Calculated properties

Calculations on Hg$_2$SSe (R$\bar{3}$m, rhombohedral) with PET-OMat-S (machine-learned potential) (remark: without LO-TO splitting) yield a top optical phonon of 161 cm-1.

Calculations on C15 YIr$_2$ (Fd$\bar{3}$m, cubic) ((001)-plane biaxial strain: -0.5%) with r2SCAN yield a theoretical band gap of 0.00 eV. As measured, unstrained YIr2 (Fd-3m) has a band gap of 0 eV (a metal, no gap).

With PBE, we obtain for CsYTi$_2$O$_6$ (P4/mmm, tetragonal) a theoretical band gap of 1.52 eV.

With HSE06, we obtain for PbHfO3 (Amm2) (on the lattice of PbTiO3) a theoretical smallest direct gap of 3.685 eV. Experimentally, unstrained PbHfO3 (perovskite, Pbam) has a band gap of 3.4 eV (optical measurement).

With r2SCAN, we obtain for CaCd2P2 (P-3m1) an elastic constant C33 of 98.36 GPa, an elastic constant C44 of 34.01 GPa, a Poisson's ratio (Hill average) of 0.247, a longitudinal speed of sound in a polycrystal of 4.798 km/s, a transverse speed of sound in a polycrystal of 2.780 km/s and an elastic Debye temperature of 325.6 K.

Calculations on HfCrSb$_2$ (P$\bar{3}$m1, trigonal) with LDA yield a volume of 21.2 Å³/atom.

Calculations on Sc$_3$AlN$_4$ (P$\bar{4}$3m, cubic) (+1.5% uniaxial deformation along [110]) with r2SCAN (remark: without LO-TO splitting) yield a top optical phonon of 638 cm-1.

Calculations on CSi3O8 (C2/m) with r2SCAN yield a theoretical band gap of 3.65 eV.

With MS2, we obtain for CdHgBiCl (P3m1, trigonal) (at 0.5 GPa) a density of states within about 0.2 eV of the Fermi level of 0.258 states/eV per atom.

Calculations on Ca2PF (P-3m1) with PET-MAD-S 1.6 (machine-learned potential) yield an energy of formation of -2.07 eV/atom.

With HSEsol, we obtain for La$_2$Y$_2$Sc$_2$O$_9$ (P3m1, trigonal) a theoretical band gap of 4.41 eV.

With PBEsol, we obtain for MnCoPtNi (Pmmm, orthorhombic) (under biaxial strain of -2.25% in the (100) plane, other dimensions fixed) a mean Fermi velocity of 2.709 10⁵ m/s, a spin polarisation near the Fermi level of 37.59 %, a largest spin moment on one atom of 2.659 μB and a mean in-plane stress, positive in tension of -13.59 GPa.

Calculations on K$_2$Zn$_3$P$_2$Br$_2$ (Ima2, orthorhombic) (applied [001]–[100] shear of +4.5%) with PET-MAD-S 1.6 (machine-learned potential) (remark: doubtful) yield an energy relative to the unstrained cell of -2.425 meV/atom and a shear stress of -0.114 GPa.

With MACE-MPA-0 (machine-learned potential), we obtain for InGaO$_3$ (Cm, monoclinic) (+2% uniaxial deformation along [001]) a volume of 12.5 Å³/atom. As measured, unstrained InGaO3 (P63/mmc) has a volume of 11.42 Å³/atom (diffraction).

Calculations on ZrRuN$_2$ (R$\bar{3}$m, rhombohedral) ((0001)-plane biaxial strain: +1%) with PBE yield an energy relative to the unstrained cell of 3.912 meV/atom and a mean in-plane stress, positive in tension of 5.991 GPa.

Calculations on InVNAs (P3m1, trigonal) with LDA (remark: doubtful) yield a mean Fermi velocity of 3.392 10⁵ m/s.